DFT results

Q: What does r2SCAN give for Hf<sub>5</sub>Cd<sub>4</sub>Al (#123) (+1% biaxial strain in the (001) plane)?
A: The volume per atom is 20.4 A^3/atom.

Measurements on AgC2S2O6F6 (P-1) find a volume of 13.86 Å³/atom (293 K, diffraction).
Task: estimate the r2SCAN+D3(BJ) result for AgC<sub>2</sub>S<sub>2</sub>O<sub>6</sub>F<sub>6</sub> (#2).
Answer: volume per atom 13.2 A^3/atom

Task: estimate the r2SCAN result for VCr<sub>2</sub> (#11).
Answer: volume per atom 11.8 A^3/atom

Task: estimate the PBEsol result for Ru2CeP2 (I4/mmm, No. 139).
Answer: volume per atom 15.6 A^3/atom

Task: estimate the PET-OMAD-S (machine-learned potential) result for Pb<sub>4</sub>SnS<sub>5</sub> (#166).
Answer: volume per atom 25.3 A^3/atom

Task: estimate the PET-MAD-S 1.6 (machine-learned potential) result for Ti<sub>8</sub>Fe<sub>6</sub>IrPt (#139) (-3% biaxial strain in the (110) plane).
Answer: volume per atom 13.0 A^3/atom

Task: estimate the MS-B86bl result for NiCo<sub>3</sub>Al<sub>4</sub> (#123).
Answer: volume per atom 11.5 A^3/atom

Task: estimate the r2SCAN result for In5GaN5As (Cm) (+2% biaxial strain in the (001) plane).
Answer: volume per atom 16.9 A^3/atom